First-principles data

When Pt5Zn (P4/mmm, tetragonal) is calculated with PET-OMat-S (machine-learned potential), the V/N is 15.3 A^3/atom.
We ran rev-vdW-DF2 on TaMoSi4C6 (P3m1, trigonal) and found that its V/N is 11.5 A^3/atom.
We ran DFT (PBEsol) on Y2CoNiIn4 (Amm2, orthorhombic) and found that its V/N is 20.0 A^3/atom.
Experimentally, ZnO (P63mc) has a volume of 11.90 Å³/atom (298 K, diffraction). When ZnO (P42/mnm, tetragonal) is calculated with PBEsol+D3(BJ), the V/N is 12.1 A^3/atom.
We ran r2SCAN+SOC on CaPdAlSi2 (I-4m2, tetragonal) and found that its V/N is 17.5 A^3/atom.
When Sn3Ge8Pb (P3m1, trigonal) is calculated with AM05, the V/N is 27.5 A^3/atom.
We ran DFT-LDA on V5Ge (Cmmm, orthorhombic) and found that its V/N is 12.7 A^3/atom.
We ran PET-OMAD-S (machine-learned potential) on KYIn2I5Cl (P1, triclinic) and found that its V/N is 42.1 A^3/atom.